At the GGA-PBEsol level, the (110) AlPd₄Sc₅ surface (P4/mmm, #123) (9.3 Å thin film) shows a surface energy of 1.3 J/m².

At the GGA-PBEsol level, a neutral S monovacancy (site 1 of 3) in BaMgS₄Si (P2₁/m, #11) (28-atom supercell, referenced to the pure elements) shows a formation energy of 2.2 eV.

According to MS0, PSb (R3m, #160) has a calculated gap between filled and empty levels of 0.000 eV.

According to evGW0@r2SCAN, a sheet of ordered GaTe₀.₅Se₀.₅ (P6₃mc, #186) (2-layer) has a calculated band gap of 2.3 eV. In experiments on GaTe0.5Se0.5 (alloy, monoclinic, C2/m), the band gap is 1.8 eV (nanostructure, photoluminescence).

At the GAM level, a Hg atom occupying an In lattice site in double perovskite Ba₂InO₆Sb (1 in every 4 substituted) (remark: doubtful) shows a net spin moment of the cell of 0.920 μB.

At the r2SCAN+SOC level, the (110) HfIr₂Mg surface (P4/mmm, #123) (6.8 Å thin film) (remark: doubtful: it includes the strain energy of another functional's geometry) shows a surface energy of 2.2 J/m².

At the HSE level, B₄Ir₄La (P4₂/n, #86) shows a density of states within about 0.4 eV of the Fermi level of 0.217 states/eV per atom.

According to vdW-DF3-opt1, the (100) Ag₂SnZn₂ surface (P4/mbm, #127) (3.9 Å thin film) (remark: doubtful) has a density of states within about 0.2 eV of the Fermi level of 0.367 states/eV per atom.

According to SevenNet-0 (machine-learned potential), MoTa₇ (I4/mmm, #139) has a bulk modulus of 205 GPa.

At the OFR2 level, WMo3C2 (P2) shows a density of states within about 0.4 eV of the Fermi level of 0.551 states/eV per atom.

At the r²SCAN level, a Ti atom occupying a Ta lattice site in AlPt₉Ta₂ (P4/mmm, #123) (1 in every 4 substituted) shows a lattice constant a of 3.942 Å, a lattice constant c of 11.80 Å, a mean distance from the doped site to its 12 nearest neighbours of 2.782 Å and a change in volume per atom of -0.642 %.

According to r2SCAN+D3(BJ), Mg substituting for Zr in ZrS3 (P21/m) (1 in 8) has a net spin moment of the cell of 2 μB and a largest spin moment on one atom of 0.281 μB.

At the HISS level, a (010) film of CdHgMgS₃ (thickness ≈ 8 Å, indexed as {100} in the underlying tetragonal cell, Se substituted for the outermost S) shows an electron affinity of 3.9 eV.

According to MS0, LiZrAu4 (F-43m) has a volume of 18 Å³ per atom.

According to HSEsol, the (100) surface of PtNi3 (I4/mmm) (5.4 Å film) (remark: doubtful: the cells may be in different spin or electronic states, so their differences needn't come from the stated change) has a net magnetic moment of 0.8 μB per atom.

At the r²SCAN level, a Co atom occupying a Fe lattice site (site 4 of 6) in Fe₆MnNi₄Pt₃ (P4mm, #99) (Co doping level: 16.7%) (remark: doubtful) shows a lattice constant c of 24.70 Å.